Computed values

Cs₆CdTl₆Pb₆ (No. 148); HSE06 hybrid DFT; theoretical E_gap: 0.8 eV
CdZn₂P₂ (No. 164); HSE06 hybrid DFT; theoretical smallest direct band-gap energy E_g,dir: 1.60 eV
Hf₂ZrO₆ (No. 12); r2SCAN0, of the electrons alone, at long wavelengths; n: 1.872; n_max − n_min: 0.065
BaSr₃Hf₄Ge₄O₂₀ (No. 3); r2SCAN meta-GGA; magnetic moment per atom: 0.0 μB/atom
CsAl₅S₈ (No. 119); r2SCAN meta-GGA; TDDFT reflectance at 58.4 nm: 10.1 %; TDDFT reflectance at 30.4 nm: 0.26 %; attenuation length at a wavelength of 58.4 nm from time-dependent DFT: 18.1 nm; attenuation length at a wavelength of 30.4 nm from time-dependent DFT: 262.4 nm
CdTe₂ (No. 113); HSE06 hybrid DFT; theoretical E_gap: 1.5 eV [experiment: CdTe2 (Pa-3): band gap = 1.08 eV (film, indirect gap)]
(1 1 -2)-oriented BaYAlTiO₆ surface (No. 8); r2SCAN meta-GGA; surface energy σ: 1.3 J/m²
CuTiF₆ (No. 14); r2SCAN+U+rVV10; largest atom-resolved magnetic moment: 0.78 Bohr magnetons; magnetization: 0.00 T; magnetic energy difference ΔE = E_other − E_FM (lowest-energy other order): -36.4 meV per magnetic atom
(1 1 5)-oriented TaV₃B₆ surface (No. 38); r2SCAN meta-GGA; surface energy σ: 3.0 J/m²
SrO₂ (No. 139); r2SCAN meta-GGA; crystal density: 4.76 g/cm3; formation energy with respect to competing phases: 9 meV/atom; cohesive energy of the solid: 4.58 eV/atom [experiment: density = 4.78 g/cm³]
InAlF₆ (No. 148); r2SCAN meta-GGA; magnetic moment per atom: 0.0 μB/atom
Li₂InGeO₃N (No. 31); HSE06 hybrid DFT; theoretical smallest direct band-gap energy E_g,dir: 2.78 eV; crystal density: 4.72 g/cm3; formation energy with respect to competing phases: 93 meV/atom
(3 2 1)-oriented Sr₄Ga₁₀Sn₁₃ surface (No. 217); GGA-PBEsol (remark: perhaps lowered by a distortion); surface energy σ: 0.6 J/m²
CaLaAs₂ (No. 123); r2SCAN+rVV10; average volume per atom: 28 Å³ per atom
Tl₂NbI₅ (No. 123); r2SCAN+rVV10; theoretical E_gap: 0.5 eV
RbKHg₂Sb₂Te₅Se (No. 31); r2SCANh; E_form: -0.5 eV/atom
(0 1 0)-oriented LiGa₂ surface (No. 74), another termination; r2SCAN meta-GGA; surface energy σ: 0.6 J/m²
Sr4In2S5 (R-3m); HSE06 hybrid DFT; theoretical E_gap: 1.5 eV
PbTi₃O₇ (No. 11); HSE06 hybrid DFT; theoretical E_gap: 4.6 eV
Y₃S₄ (No. 221); r2SCAN meta-GGA; theoretical E_gap: 0.0 eV
ZnCo₂O₄ (No. 227), temperature: 300; Boltzmann equation in the hybrid HSE06; average lattice thermal conductivity at room temperature from the Boltzmann transport equation (HSE06): 64.51 W m⁻¹ K⁻¹; smallest eigenvalue of the HSE06 κ_l tensor at room temperature: 64.5 W m⁻¹ K⁻¹; lattice thermal conductivity anisotropy ratio κ_max/κ_min at room temperature (BTE, HSE06): 1.00; mean relative phonon linewidth at room temperature (BTE, HSE06): 0.31 %; wave-like tunneling fraction of κ_L at room temperature from the Boltzmann transport equation with HSE06: 1.08 %
Sc₂TiB₄N (No. 160); r2SCAN meta-GGA; magnetic moment per atom: 0.0 μB/atom
Co5Pt4 (I4/mmm); r2SCAN meta-GGA; E_form: -0.1 eV/atom
NaFePO₄ (No. 14); r2SCAN+U; E_form: -2.3 eV/atom